DFT results

Ba2FeNbO6 (P4/mmm) / hybrid DFT (HSE06) / largest local spin magnetic moment μ_spin: 4.235 Bohr magnetons
tetragonal ordered KTa0.5Nb0.5O3 (#123), +0.5% biaxial strain in the (110) plane / DFT (PBEsol) (remark: without LO-TO splitting) / top zone-centre optical mode: 799 cm^-1
MgCu3 (Cmmm) / DFT (PBE) / formation energy per atom: 0.0 eV per atom
orthorhombic Y2GaSn2As (yttrium gallium tin arsenide) (#38), -0.8% uniaxial strain along [100] / MACE-MPA-0 (machine-learned potential) / E_strain: 0.396 meV per atom / longitudinal stress in uniaxial tension (+) or compression (−): -0.668 GPa
β-SnTe, -1.5% biaxial strain in the (001) plane / DFT (PBE) / E_strain: 5.454 meV per atom / mean biaxial stress (tension positive): -1.845 GPa
monoclinic ordered MoSi0.5Ge1.5 (#6), at 5 GPa / PW91 / V/N: 15 Å3/atom
HfGeO4 (I-4m2) / DFT (PBE) / formation energy per atom: -2.5 eV per atom
orthorhombic intermetallic TaW (#65) / MACE-MPA-0 (machine-learned potential) / formation energy per atom: -0.1 eV per atom
orthorhombic intermetallic PdNi2 (#71), +0.75% uniaxial strain along [001] / MEAM (force field) / E_strain: 0.355 meV per atom / longitudinal stress in uniaxial tension (+) or compression (−): 1.204 GPa
trigonal Ge2BiGaTe5 (#156), -1.5% biaxial strain in the (0001) plane / rev-vdW-DF2 / (0001) out-of-plane strain: 1.410 %
cubic Ag3CuI4 (silver copper iodide) (#215), +0.8% biaxial strain in the (110) plane / MACE-MPA-0 (machine-learned potential) / E_strain: 0.530 meV per atom / mean biaxial stress (tension positive): 0.310 GPa
tetragonal GeSc2Te4 (#119), +1.6% biaxial strain in the (001) plane / DFT (PBEsol) / V/N: 29 Å3/atom
orthorhombic Rb2SnO2 (rubidium tin oxide) (#19), -0.5% biaxial strain in the (001) plane / DFT (PBE) / longest center-to-vertex distance in the Sn coordination polyhedron: 2.116 Å / (001) out-of-plane strain: 0.162 %
NaCl-type AgI / SCAN / V/N: 28 Å3/atom; vs experiment: AgI (P6mm): volume 34.45 Å³/atom (diffraction)
monoclinic SbNbO4 (#14), started as P21/c / DFT (r2SCAN) (remark: without LO-TO splitting) / top zone-centre optical mode: 893 cm^-1
monoclinic W3Mo2CrN6 (tungsten molybdenum chromium nitride) (#12), +2.4% biaxial strain in the (001) plane / DFT (PBE) / magnetic moment: 0.2 μ_B/atom